Computed values

Crystal, Symmetry, System, Theory, Remark, Result, lab value
GaN₂Sc, "R-3m, no. 166", -, DFT-PBE, -, direction-averaged hole mass mh (harmonic mean) 0.644 m₀, -
cubic indium(III) nitride, -, -, PET-OMAD-S (machine-learned potential), -, cell volume per atom 15.5 Å3/atom, InN (P63mc): volume 15.39 Å³/atom (diffraction)
AlBP₂, "P-4m2, no. 115", at a pressure of 5 GPa, DFT-PBEsol, without LO-TO splitting, highest Γ-point phonon frequency 692 1/cm, -
wurtzite cadmium(II) sulfide, "P6₃mc, no. 186", -, GW (G0W0@PBEsol), -, theoretical energy band gap 1.98 eV, "band gap 2.42 eV (wurtzite, at Γ)"
CuTi, "P4/mmm, no. 123", constrained to the TiAl lattice, DFT-r2SCAN, doubtful, product of resistivity and electron mean free path along the c direction 8.937 10⁻¹⁶ Ω m², -
AlGaN₂, "P3m1, no. 156", -, DFT-PBEsol, -, direction-averaged hole mass mh (harmonic mean) 0.672 m₀; shear modulus (VRH average) 112.1 GPa; VRH-averaged elastic modulus E 282.4 GPa; C11 361.7 GPa; C12 133.1 GPa, -
Si₃Sn, "P-4m2, no. 115", "(001) biaxial strain, ε∥ = +1.5%, ε⊥ = 0", DFT-HSE06, -, theoretical lowest direct band-gap energy E_dir 1.083 eV, -
HfCd3, I4/mmm, -, DFT-PBEsol, -, cell volume per atom 20.4 Å3/atom, -
Ag2CuAl, I-4m2, -, DFT-PBEsol, -, isotropically averaged Drude plasma energy 7.920 eV; basal-plane Drude plasma energy ħω_p 8.411 eV; c-axis Drude plasma frequency 6.835 eV; orientationally averaged ρλ figure of merit 9.052 10⁻¹⁶ Ω m²; product of resistivity and electron mean free path in the ab plane 8.174 10⁻¹⁶ Ω m²; product of resistivity and electron mean free path along the c direction 11.53 10⁻¹⁶ Ω m², -
Al₄Ir₃Rh, "Im-3m, no. 229", -, DFT-PBEsol, -, transverse acoustic velocity vT in polycrystalline form 3.059 km s⁻¹; θD from the mean sound velocity 428.9 K, -
AlN₂Sc, "P4/nmm, no. 129", -, DFT-PBEsol, -, formation enthalpy -1.67 eV atom⁻¹, -
L10 TiGa, P4/mmm, -, PET-OMAD-S (machine-learned potential), -, B0 114 GPa, -
AuCuGe₂, "P-3m1, no. 164", -, PET-MAD-S 1.6 (machine-learned potential), -, C44 31.92 GPa; Hill-averaged Poisson ratio 0.362; isotropic aggregate VP 3.858 km s⁻¹; transverse acoustic velocity vT in polycrystalline form 1.796 km s⁻¹; θD from the mean sound velocity 232.7 K, -
MoP (molybdenum monophosphide), "P-6m2, no. 187", under uniaxial strain of -1.5% in the [11-20] direction, DFT-PBEsol, -, wavenumber of the lowest-lying optical phonon at the Brillouin zone centre (negative if imaginary) 412.9 1/cm; total EPC strength λ 0.268; electronic MFP λe (T = 300 K) 11.38 nm, -
sphalerite zinc(II) selenide, -, -2% (111) biaxial strain, DFT-PBEsol, -, cell volume per atom 21.7 Å3/atom, unstrained ZnSe (F-43m): volume 22.76 Å³/atom (diffraction)
N₂TiW, "P-6m2, no. 187", -, WC, -, DOS within ~0.2 eV of EF 0.228 states/eV per atom; mean Fermi velocity ⟨vF⟩ 2.393 10⁵ m/s, -
Pt, Fm-3m, -1.5% biaxial strain in the (001) plane, GFN1-xTB (tight binding), -, strain energy per atom 0.196 meV/atom; mean in-plane stress (negative in compression) -0.511 GPa, -
B2 MgAg, Pm-3m, -, MS2, -, DOS within ~0.4 eV of EF 0.281 states/eV per atom, -
rock salt strontium monotelluride, -, at a pressure of 1 GPa, WC, -, electron band mass 0.32 m₀, -
rock salt magnesium sulphide, -, -, MACE-MPA-0 (machine-learned potential), -, cell volume per atom 17.7 Å3/atom, volume 17.61 Å³/atom (diffraction)
Bi₂IO₄Y, "P4/mmm, no. 123", -, DFT-PBEsol, without LO-TO splitting, highest Γ-point phonon frequency 519 1/cm, -
NaCl-type tin(II) selenide, -, -, DFT-PBEsol, -, B0 56 GPa, "SnSe (GeS-type orthorhombic (Phase I), Pnma): bulk modulus 39.8 GPa (powder, 300 K, EOS fit to synchrotron XRD P-V data)"
CsNaCl2, P4/mmm, -, DFT-PBEsol, -, B0 18 GPa, -
rock salt calcium sulphide, "Fm-3m, no. 225", -, PBE+D3(BJ), -, cell volume per atom 22.4 Å3/atom, volume 23.03 Å³/atom (diffraction)
NiAl (nickel monoaluminide), "R-3m, no. 166", -, PET-OMAD-S (machine-learned potential), -, B0 156 GPa, NiAl (Pm-3m): bulk modulus 158 GPa
VW, Pm-3m, -, DFT-r2SCAN, doubtful: it includes the strain energy of another functional's geometry, ΔE_mix vs. Im-3m V and Im-3m W -70.52 meV/atom, -
HfN₄Nb₂Zr, "Cmmm, no. 65", -, DFT-PBEsol, -, ρ_calc 9.614 g cm⁻³; average distance from each atom to its closest neighbor 2.216 Å; a 6.292 Å; unit cell dimension b 8.912 Å; c-axis lattice parameter 3.151 Å; mean distance between the niobium site and the 6 closest atoms 2.227 Å, -
zinc blende aluminium phosphide, -, at a pressure of 1.5 GPa, DFT (LDA), -, direction-averaged hole mass mh (harmonic mean) 0.350 m₀, -
IrPd, "P4/mmm, no. 123", -, PET-OMAD-S (machine-learned potential), -, B0 277 GPa, -
Ag₃Cl₄K, "Pm-3m, no. 221", -, DFT-PBEsol, -, cell volume per atom 22.1 Å3/atom, -
CoCuAl2, Fm-3m, -, DFT-PBE, -, DOS within ~0.2 eV of EF 0.517 states/eV per atom; mean Fermi velocity ⟨vF⟩ 5.523 10⁵ m/s, -
TiVCN, P3m1, -, DFT-r2SCAN, -, θD from the mean sound velocity 819.8 K, -